Computed values

[HSE06] ScNi5 in F-43m: V/N = 12.1 A^3/atom; vs experimental value: ScNi5 (P6/mmm): volume 12.34 Å³/atom (diffraction)
[OFR2] Zr2NbC2N in P-3m1: V/N = 12.0 A^3/atom
[HSE06] IrCuZnAl in I-4m2: V/N = 13.3 A^3/atom
[LDA] N2SeS2O2 in C2/c, at 2 GPa: V/N = 14.7 A^3/atom
[MACE-MPA-0+D3(BJ) (machine-learned potential)] ScIn3Se4Te2 in Cm: V/N = 28.7 A^3/atom
[PBEsol] Al2NP in P3m1, +1.6% biaxial strain in the (11-20) plane: V/N = 15.2 A^3/atom
[MS1] Cd2SSe in R3m, -3% biaxial strain in the (0001) plane: V/N = 26.5 A^3/atom
[vdW-DF3-opt2] InSiS3 in P-31m, -0.5% biaxial strain in the (0001) plane: V/N = 21.5 A^3/atom
[PBEsol] ZnHgSe2 in Cm, +1% uniaxial strain along [001]: V/N = 25.5 A^3/atom
[HSE06] In2MnZnF6 in Fm-3m, +2% biaxial strain in the (110) plane: V/N = 15.2 A^3/atom
[optB86b-vdW] Ga3B2As5 in R3m: V/N = 19.4 A^3/atom
[rMS-RPBEl] AlSb in P63/mmc, +1% biaxial strain in the (0001) plane: V/N = 23.7 A^3/atom; vs experimental value: unstrained AlSb (F-43m): volume 28.86 Å³/atom (diffraction)
[HSE12] La6InAgZn4 in I4/mmm, +1.2% uniaxial strain along [001]: V/N = 28.1 A^3/atom
[r2SCAN] Ba2CaB2O6 in R-3m: V/N = 13.9 A^3/atom; vs experimental value: Ba2CaB2O6 (C2/m): volume 13.76 Å³/atom (diffraction)
[r2SCAN] KCaSb in P4/nmm: V/N = 39.2 A^3/atom
[r2SCAN] PdAuNiSn2 in P3m1, +1% biaxial strain in the (10-10) plane: V/N = 18.5 A^3/atom
[PET-OMAD-S+D3(BJ) (machine-learned potential)] GaAlTeS in P3m1, -2.4% biaxial strain in the (0001) plane: V/N = 23.2 A^3/atom
[r2SCAN] Sn5SeTe4 in C2/m: V/N = 31.3 A^3/atom
[PBEsol] ScAlN2 in R-3m, at 8 GPa: V/N = 9.4 A^3/atom
[r²SCAN+D3(BJ)] Au2Bi2O2SSe in P4mm: V/N = 18.1 A^3/atom
[r2SCAN] Zr2N2Te in P6_3/mmc, at 5 GPa: V/N = 16.2 A^3/atom
[r2SCAN] ScIn2AlN4 in R3m: V/N = 11.3 A^3/atom
[PET-OMAD-S (machine-learned potential)] fluorite-type PtSn2, +2% biaxial strain in the (111) plane: V/N = 22.5 A^3/atom; vs experimental value: unstrained PtSn2 (Fm-3m): volume 22.25 Å³/atom (diffraction)
[PBEsol] Zr2Rh2AsP in P-4m2: V/N = 17.8 A^3/atom